Q: What does rVV10 give for Bi1 S2 [P-1]?
A: The volumetric mass density is 5.484 g/cm^3, the mean NN distance is 2.492 angstrom, the cell parameter a is 4.125 angstrom, the b is 5.647 angstrom, the cell parameter along the c axis is 7.863 angstrom and the mean first-shell distance at the S site is 2.870 angstrom.

Task: estimate the r2SCAN result for Mo4 Nb1 Pt2 Ru1 [P-4m2].
Answer: volumetric mass density 12.88 g/cm^3, mean NN distance 2.544 angstrom, cell parameter a 5.009 angstrom, cell parameter along the c axis 4.975 angstrom and avg. NN distance at the Ru site (14 neighbors) 2.886 angstrom

Q: What does PBEsol give for Ge3 S8 Sn1 [P-4]?
A: The volumetric mass density is 3.348 g/cm^3, the mean NN distance is 2.244 angstrom, the cell parameter a is 5.640 angstrom, the cell parameter along the c axis is 9.249 angstrom and the avg. NN distance at the S site (2 neighbors) is 2.277 angstrom.

Task: estimate the r2SCAN result for HgCd3STe3 [R3m].
Answer: volumetric mass density 6.047 g/cm^3, mean NN distance 2.728 angstrom, cell parameter a 4.524 angstrom, cell parameter along the c axis 44.28 angstrom and avg. NN distance at the Hg site (4 neighbors) 2.817 angstrom

Task: estimate the r2SCAN result for K2 Mg2 P1 Sb1 [P4mm].
Answer: volumetric mass density 2.727 g/cm^3, mean NN distance 2.994 angstrom, cell parameter a 4.626 angstrom, cell parameter along the c axis 7.955 angstrom and avg. NN distance at the K site (13 neighbors) 3.714 angstrom

Task: estimate the r2SCAN result for Hf1 Se4 Sn1 [Cmmm].
Answer: volumetric mass density 6.361 g/cm^3, mean NN distance 2.641 angstrom, cell parameter a 8.930 angstrom, b 9.098 angstrom, cell parameter along the c axis 3.940 angstrom and avg. NN distance at the Se site (3 neighbors) 2.677 angstrom

Q: What does r2SCAN+D3(BJ) give for Pt2 S2 Se1 Te5 Zr2 [Cm]?
A: The volumetric mass density is 7.519 g/cm^3, the mean NN distance is 2.587 angstrom, the cell parameter a is 12.32 angstrom, the b is 7.586 angstrom, the cell parameter along the c axis is 8.854 angstrom and the ∠(a, c) of the conventional cell is 133.7 deg.

Task: estimate the r2SCAN result for Ag1 Ca1 Ni2 Zn2 [P-3m1].
Answer: volumetric mass density 6.612 g/cm^3, mean NN distance 2.587 angstrom, cell parameter a 4.194 angstrom, cell parameter along the c axis 6.530 angstrom and avg. NN distance at the Ni site (10 neighbors) 2.741 angstrom

Task: estimate the r2SCAN result for O6 Sr3 Y2 [I4/mmm].
Answer: volumetric mass density 4.744 g/cm^3, mean NN distance 2.230 angstrom, cell parameter a 4.294 angstrom, cell parameter along the c axis 20.37 angstrom and avg. NN distance at the Y site (5 neighbors) 2.172 angstrom

Task: estimate the r2SCAN result for O8 Pb4 Si1 Sn2 [I-4m2].
Answer: volumetric mass density 6.944 g/cm^3, mean NN distance 1.953 angstrom, cell parameter a 7.401 angstrom, cell parameter along the c axis 10.67 angstrom, avg. distance from Sn to its 2 NNs 2.044 angstrom and avg. distance from Pb to its 2 NNs 2.193 angstrom

Q: What does HSE06 give for BaYAgSe3 [Cmcm]?
A: The volumetric mass density is 5.814 g/cm^3, the mean NN distance is 2.773 angstrom, the cell parameter a is 4.271 angstrom, the b is 14.22 angstrom, the cell parameter along the c axis is 10.74 angstrom and the avg. NN distance at the Ba site (6 neighbors) is 3.369 angstrom.
As measured, it has a = 4.239, b = 14.03, c = 10.636 Å (diffraction, on the paper's own axes).

Task: estimate the r2SCAN result for La2CdAl7 [P4mm].
Answer: volumetric mass density 4.440 g/cm^3, mean NN distance 2.764 angstrom, cell parameter a 4.409 angstrom, cell parameter along the c axis 11.14 angstrom and avg. NN distance at the Cd site (5 neighbors) 2.685 angstrom

Q: What does HSE06 give for Ag1 C3 Cu2 N3 S3 [Cm]?
A: The volumetric mass density is 2.885 g/cm^3, the mean NN distance is 1.500 angstrom, the cell parameter a is 6.996 angstrom, the b is 12.10 angstrom, the cell parameter along the c axis is 5.997 angstrom and the ∠(a, c) of the conventional cell is 111.9 deg.

Q: What does r2SCAN give for Ca2 Si1 Zn1 [Amm2]?
A: The volumetric mass density is 2.860 g/cm^3, the mean NN distance is 2.793 angstrom, the cell parameter a is 4.190 angstrom, the b is 4.412 angstrom, the cell parameter along the c axis is 10.90 angstrom and the avg. NN distance at the Zn site (2 neighbors) is 2.472 angstrom.

Task: estimate the rVV10 result for Au2 H2 S1 Se1 [Cm].
Answer: volumetric mass density 7.050 g/cm^3, mean NN distance 1.741 angstrom, mean nearest-neighbour distance of S 1.367 angstrom and mean nearest-neighbour distance of Se 1.504 angstrom

Q: What does HSE06 give for Cd5ZnTe4Se2 [Cm]?
A: The volumetric mass density is 5.594 g/cm^3, the mean NN distance is 2.668 angstrom, the cell parameter a is 23.37 angstrom, the b is 4.488 angstrom, the cell parameter along the c axis is 7.334 angstrom and the ∠(a, c) of the conventional cell is 90.02 deg.

Q: What does r2SCAN give for As2 B5 N2 Sb1 [R3m]?
A: The volumetric mass density is 5.079 g/cm^3, the mean NN distance is 1.819 angstrom, the cell parameter a is 3.205 angstrom, the cell parameter along the c axis is 38.98 angstrom and the avg. NN distance at the N site (4 neighbors) is 1.827 angstrom.

Task: estimate the r2SCAN result for Ca1 F2 [Fm-3m] (biaxially strained by +1% in the (110) plane).
Answer: volumetric mass density 3.186 g/cm^3, mean NN distance 2.354 angstrom, shortest Ca–neighbor distance in the first coordination shell 2.354 angstrom, maximum distance from Ca to its first-shell neighbors 2.375 angstrom and relative change in the (110) interplanar spacing -0.838 %
When unstrained Ca1 F2 (fluorite, Fm-3m) is measured, the density is 3.2 g/cm³ (colorless).

Q: What does r2SCAN give for Fe7Pt [Im-3m]?
A: The volumetric mass density is 9.861 g/cm^3, the mean NN distance is 2.521 angstrom, the cell parameter a is 5.822 angstrom and the avg. NN distance at the Pt site (8 neighbors) is 2.521 angstrom.

Q: What does r2SCAN give for Mo2 Sn1 Ti1 [Ama2]?
A: The volumetric mass density is 8.914 g/cm^3, the mean NN distance is 2.618 angstrom, the cell parameter a is 5.146 angstrom, the b is 7.182 angstrom, the cell parameter along the c axis is 7.227 angstrom and the avg. NN distance at the Mo site (14 neighbors) is 2.969 angstrom.

Q: What does r2SCAN give for Cd1 Hg2 Se4 Te2 Zn3 [Cm]?
A: The volumetric mass density is 6.376 g/cm^3, the mean NN distance is 2.568 angstrom, the cell parameter a is 22.40 angstrom, the b is 4.260 angstrom, the cell parameter along the c axis is 7.403 angstrom and the ∠(a, c) of the conventional cell is 109.2 deg.

Q: What does HSE06 give for Ba4 Ca1 Te5 [I4/mmm]?
A: The volumetric mass density is 4.890 g/cm^3, the mean NN distance is 3.377 angstrom, the cell parameter a is 4.914 angstrom, the cell parameter along the c axis is 34.52 angstrom and the avg. NN distance at the Ca site (6 neighbors) is 3.403 angstrom.

Task: estimate the PBEsol result for Al2 Co3 Ni2 Rh1 [Fmmm].
Answer: volumetric mass density 8.142 g/cm^3, mean NN distance 2.501 angstrom, cell parameter a 6.904 angstrom, b 7.241 angstrom, cell parameter along the c axis 7.361 angstrom and avg. distance from Co to its 12 NNs 2.535 angstrom

Q: What does r2SCAN give for Bi2 Nb1 O8 Ta1 [P2]?
A: The volumetric mass density is 8.545 g/cm^3, the mean NN distance is 2.002 angstrom, the cell parameter a is 5.268 angstrom, the b is 5.651 angstrom, the cell parameter along the c axis is 5.385 angstrom and the ∠(a, c) of the conventional cell is 96.39 deg.